DFT results

intermetallic VMoNi₈ (space group P4/m, tetragonal) by HSEsol → calculated band gap 0.00 eV
copper aluminum sulfide CuAlS₂ (space group R3m, rhombohedral) by PBE0 → calculated band gap 1.56 eV; vs experimental value: CuAlS2 (I-42d): band gap 3.49 eV (300 K, optical)
FePt5 (space group C2/m), +1% biaxial strain in the (100) plane by DFT-PBEsol → calculated band gap 0.00 eV
intermetallic SrAu₂Zn₂ (space group P4/nmm, tetragonal), on the lattice of SrAu2Al2 by DFT-HSE06 → calculated band gap 0.00 eV